DFT results

We ran r2SCAN+rVV10 on F2I2Ru in Cmmm and found that its lattice constant a is 7.559 Å, its lattice constant b is 7.743 Å, its lattice constant c is 3.925 Å, its density is 5.679 g/cm³ and its mean distance to the nearest neighbour is 2.210 Å.
We ran OFR2 on Ti5V2 in R-3m and found that its density of states within about 0.2 eV of the Fermi level is 1.385 states/eV per atom.
We ran LDA+U on C18H19Br2FeN6O3S2 in Cc and found that its theoretical band gap is 1.08 eV.
We ran GGA-PBEsol on La2Sb in I4/mmm (+3.6% (001) biaxial strain) and found that its density of states within about 0.2 eV of the Fermi level is 1.449 states/eV per atom, its energy relative to the unstrained cell is 23.23 meV/atom and its mean in-plane stress, positive in tension is 3.028 GPa.
When AlAsSiS in P3m1 is calculated with rev-vdW-DF2, the hole mass (harmonic mean over directions) is 0.422 m_e, the shear modulus (Hill average) is 20.58 GPa, the Young's modulus (Hill average) is 51.36 GPa, the elastic constant C11 is 122.6 GPa and the elastic constant C12 is 27.67 GPa.
We ran GGA-PBEsol on Al2CuNi2Pt in Amm2 and found that its density of states within about 0.2 eV of the Fermi level is 0.434 states/eV per atom, its shear modulus (Hill average) is 75.43 GPa, its Young's modulus (Hill average) is 199.1 GPa, its Poisson's ratio (Hill average) is 0.320, its longitudinal speed of sound in a polycrystal is 5.442 km/s and its transverse speed of sound in a polycrystal is 2.802 km/s.
We ran r²SCAN on Sc4TiCd5 in P4/mmm and found that its density is 6.176 g/cm³, its mean distance to the nearest neighbour is 3.011 Å, its lattice constant a is 3.521 Å, its lattice constant c is 17.13 Å and its mean distance from the Ti site to its 8 nearest neighbours is 2.946 Å.
We ran GGA-PBEsol on AgBi2FS3 in P21/m and found that its volume is 20.8 Å³ per atom.
When AsLaPd in I41md is calculated with BEEF-vdW, the shear modulus (Hill average) is 30.40 GPa, the Young's modulus (Hill average) is 81.79 GPa, the elastic constant C11 is 129.6 GPa, the elastic constant C12 is 64.71 GPa, the elastic constant C13 is 62.80 GPa and the elastic constant C33 is 155.2 GPa.
When Cu2Ga4Pd2Y3 in Cm (+3% (001) biaxial strain) is calculated with r²SCAN, the volume is 18.9 Å³ per atom.
We ran PET-OMat-S (machine-learned potential) on Cu2InBSe4 in Aem2 and found that its shear modulus (Hill average) is 26.24 GPa, its Young's modulus (Hill average) is 69.26 GPa, its highest zone-centre vibration of the computed cell is 551.2 cm⁻¹, its energy relative to the I-4 order is 27.39 meV/atom, its Poisson's ratio (Hill average) is 0.320 and its longitudinal speed of sound in a polycrystal is 4.215 km/s.
When F12HfSr2Zr in C222 is calculated with HSE, the density is 5.061 g/cm³, the mean distance to the nearest neighbour is 2.122 Å, the lattice constant a is 7.544 Å, the lattice constant b is 10.91 Å, the lattice constant c is 5.363 Å and the mean distance from the Sr site to its 10 nearest neighbours is 2.653 Å.
We ran DFT-LDA on Al3As2GaP2 in Cmm2 and found that its volume is 21.2 Å³ per atom.
When cubic ScPb2TaO6 in Fm-3m (at 6 GPa) is calculated with HSE, the lattice constant a is 8.043 Å, the density is 9.398 g/cm³, the mean distance to the nearest neighbour is 2.150 Å and the shortest distance from Pb to another atom is 2.844 Å. Experimentally, ScPb2TaO6 (Fm-3m) at ambient pressure has a = 8.136 Å (powder X-ray diffraction).
We ran GGA-PBEsol on SnTe in P63/mmc (wurtzite input cell) and found that its theoretical band gap is 0.30 eV. Experiment gives SnTe (NaCl type, Fm-3m) a band gap of 0.18 eV (300 K).
We ran r²SCAN on scheelite-type LuO4V (+1.6% biaxial (001) strain at constant perpendicular cell length) and found that its energy relative to the unstrained cell is 6.203 meV/atom and its mean in-plane stress, positive in tension is 6.061 GPa.
We ran MS-B86bl on As2Se3 in C2/m (at 3 GPa) and found that its hole mass (harmonic mean over directions) is 0.261 m_e.
We ran HSE on CaO5Sn2 in C2/c and found that its electron effective mass is 0.32 electron masses.
We ran MACE-MPA-0 (machine-learned potential) on NiAs-type ScTe (uniaxial strain ∥ [11-20]: -2.4%) and found that its energy relative to the unstrained cell is 2.621 meV/atom and its uniaxial stress, positive in tension is -1.388 GPa.
When CrFe3Ta4 in I4/mmm (ordered, space group I4/mmm, 50% unlike pairs) is calculated with MS1 (remark: doubtful: it includes the strain energy of another functional's geometry), the formation energy is -0.18 eV per atom.
When MgFeRh4Al2 in P4/mmm is calculated with MACE-MPA-0 (machine-learned potential), the bulk modulus is 186 GPa.
When RuTi3 in P4/mmm is calculated with r²SCAN, the volume is 15.8 Å³ per atom.
When AsU in Fm-3m is calculated with r²SCAN, the density of states within about 0.2 eV of the Fermi level is 1.584 states/eV per atom, the mean Fermi velocity is 1.390 10⁵ m/s, the spin polarisation near the Fermi level is 82.74 %, the largest spin moment on one atom is 2.596 μB and the energy relative to the Pm-3m structure is -187.4 meV/atom. When AsU (Fm-3m) is measured, the ordered moment is 2.2 μB (for U).
We ran r²SCAN on Ba2CdF2Se2 in P-4m2 and found that its formation energy is -2.71 eV per atom.
We ran HSE on CuGeF4 in C2/c (at 3 GPa) and found that its theoretical band gap is 3.15 eV.
We ran r2SCAN+rVV10 on HfMoS6Sn in P3m1 (under 6 GPa) and found that its lattice constant a is 3.457 Å, its lattice constant c is 16.36 Å, its density is 5.741 g/cm³, its mean distance to the nearest neighbour is 2.480 Å, its shortest distance from Hf to its first shell of neighbours is 2.492 Å and its longest distance from Hf to its first shell of neighbours is 2.494 Å.
We ran GGA-PBEsol on HfZrCo2Zn2 in Amm2 (+3% shear strain between [010] and [100]) and found that its theoretical band gap is 0.00 eV.
We ran r²SCAN on HfZrMoTiO8 in P222 (+0.8% uniaxial strain along [010]) and found that its volume is 10.6 Å³ per atom.
We ran optPBE-vdW on Ni5Pt4 in I4/mmm and found that its magnetic moment is 0.45 μB per atom.
When GePt2Si2 in P63/mmc (at the lattice parameters of Pt2SnSi2) is calculated with r²SCAN, the density of states within about 0.2 eV of the Fermi level is 0.348 states/eV per atom.
We ran GGA-PBEsol on Ag7Cu in R-3m (-2% biaxial strain in the (0001) plane) (remark: doubtful) and found that its energy relative to the unstrained cell is 9.040 meV/atom.
We ran r2SCAN+D3(BJ) on C36H30S6 in P-1 and found that its formation energy is -0.01 eV per atom.